With PET-MAD-S 1.6+D3(BJ) (machine-learned potential), we obtain for PbHgS2 (space group P3m1) a volume of 30 Å³ per atom.
With PBEsol, we obtain for Na2NbOsO6 (space group R-3) a volume of 12 Å³ per atom.
With LDA, we obtain for Pb3Sn3S5Se (space group Cm) a volume of 24 Å³ per atom.
Calculations on WTe2 (space group Pa-3) with rVV10 yield a volume of 26 Å³ per atom.
With SevenNet-0 (machine-learned potential), we obtain for Ba3CdTa2O9 (space group P-3m1) a volume of 15 Å³ per atom.
Calculations on In5AlAs6 (space group P-4m2) (at 6 GPa) with AM05 yield a volume of 26 Å³ per atom.
Calculations on fcc In with LDA yield a volume of 24 Å³ per atom. Experimentally, In (I4/mmm) has a volume of 26.02 Å³/atom (diffraction).
With PBEsol, we obtain for LuGaAl2O6 (space group Cm) a volume of 11 Å³ per atom.